First-principles data

SnIn2Y (P4/mmm) by r2SCAN, for the best-conducting or the mean polarisation -> energy of the lowest plasmon for the best-conducting or the mean polarisation 12.72 eV
CdPbAg2Te3S(221) surface (Cm) by r2SCAN+rVV10 -> surface energy 0.41 J/m²
ordered Sc0.25In0.75N (Cm) by r2SCAN -> formation energy -0.54 eV per atom
Cu5Ti (F-43m) by anisotropic Eliashberg theory in PBEsol -> superconducting temperature by anisotropic Eliashberg theory 8.8 K
YPtIn (P-62m) by r2SCAN -> bulk modulus 110 GPa
V (Im-3m) by PBEsol -> phonon-limited resistivity at 300 K 22.1 μΩ cm; vs experiment: resistivity = 20 μΩ cm (bcc, 300 K)
Cu2GeSeS2 (Cc) by r2SCAN+rVV10 -> formation energy -0.38 eV per atom
TaMoN (P4/nmm) by r2SCAN -> shear modulus 183 GPa, Young's modulus 462 GPa
defect chalcopyrite Ga2ZnTe4 by r2SCAN -> formation energy -0.47 eV per atom
Ni2Ge (P63/mmc) by r2SCAN -> bulk modulus 198 GPa
ZrFeCl6 (P-31c) by r2SCAN+U+rVV10 -> volume 25.0 Å³ per atom; vs experiment: volume = 25.20 Å³/atom (diffraction)
La4Te3 (I-43d) by r2SCAN+rVV10 -> bulk modulus 63 GPa
Cd12Nd (I4/mmm) by r2SCAN -> density 8.61 g/cm³, energy above competing phases 24 meV/atom, states at Fermi level 0.21 per eV per atom
MoO5P (Cc) by Boltzmann equation in the hybrid HSE06 -> mean width of the phonons, as a share of their frequency, in HSE06 at 300 K 2.0 %
spinel ZnCr2S4 (Fd-3m) by r2SCAN -> formation energy -1.07 eV per atom
Cu2SrO4 (I41/amd) by r2SCAN+U -> density 4.70 g/cm³, energy above competing phases 117 meV/atom
L11 NiCu (R-3m) by r2SCAN -> spin polarisation of the current, negative for the minority spin 0.00 %, lowest plasma frequency of any direction 5.25 eV, highest plasma frequency of any direction 5.92 eV, resistivity times mean free path 7.8 10⁻¹⁶ Ω m², resistivity times mean free path, along the best axis 7.1 10⁻¹⁶ Ω m², resistivity times mean free path, along the worst axis 9.9 10⁻¹⁶ Ω m²
Ag2PtY3 (P-3m1) by the bands' velocities (r2SCAN, with PBEsol's spin-orbit correction) -> plasma energy in r2SCAN, with any correction for spin-orbit coupling 3.86 eV
BeNb4C2 (P-3m1) by r2SCAN -> magnetic moment 0.00 μB per atom
Ta2Te2S (P21/m) by linear response in PBEsol, with spin-orbit coupling -> electron-phonon coupling λ, with spin-orbit coupling 0.53
Sr2PbO4 (Cmce) by HSE06 -> computed least direct gap 2.72 eV, density 6.62 g/cm³, energy above competing phases 42 meV/atom; vs experiment: Sr2PbO4 (orthorhombic Pbam): band gap = 1.75 eV (powder, 300 K, UV-Vis diffuse reflectance)
NiSrSi3 (I4mm) by PBEsol -> volume 16.7 Å³ per atom
NiDy2As2 (P63/mmc) by isotropic Eliashberg theory in r2SCAN -> superconducting temperature by isotropic Eliashberg theory in r2SCAN, with any correction for spin-orbit coupling 0.0 K
CaB2C6 (Cmmm) by r2SCAN -> computed band gap 0.00 eV
MgCu2SiTe4 (I-42m) by HSE06 -> volume 28.0 Å³ per atom
GaGeO3 (P-31m) by Boltzmann equation in r2SCAN -> share of the lattice thermal conductivity that is tunnelling between modes at 300 K by the Boltzmann equation in r2SCAN 2.00 %, ratio of the best direction's lattice thermal conductivity to the worst's at 300 K by the Boltzmann equation in r2SCAN 1.49, lattice thermal conductivity in its worst direction at 300 K by the Boltzmann equation in r2SCAN 20.11 W/(m K), mean width of the phonons, as a share of their frequency, at 300 K by the Boltzmann equation in r2SCAN 1.30 %, mean lattice thermal conductivity in r2SCAN at 300 K 26.74 W/(m K)
Cd3Te2S (Cmc21), temperature: 900, bands: hse06, carriers: electrons, doping: 19 by strained cells' stresses (r2SCAN+rVV10) -> longitudinal modulus, as AMSET was given it 67 GPa
Ga2Y4O9 (P21/c) by HSE06, on the structure from r2SCAN -> electronic permittivity in HSE06 3.43
WBSe (R-3m) by r2SCAN+rVV10 -> shear modulus 50 GPa, Young's modulus 126 GPa
Ni3La4O8 (I4/mmm) by r2SCAN+U -> formation energy -2.72 eV per atom
MoInO4 (Cmmm) by Boltzmann equation in r2SCAN+U -> share of the lattice thermal conductivity that is tunnelling between modes at 300 K by the Boltzmann equation in r2SCAN+U 2.35 %, mean width of the phonons, as a share of their frequency, at 300 K by the Boltzmann equation in r2SCAN+U 2.32 %
Co4MnTh (P-6m2) by r2SCAN -> density 9.82 g/cm³, energy above competing phases 45 meV/atom, cohesive energy 4.75 eV/atom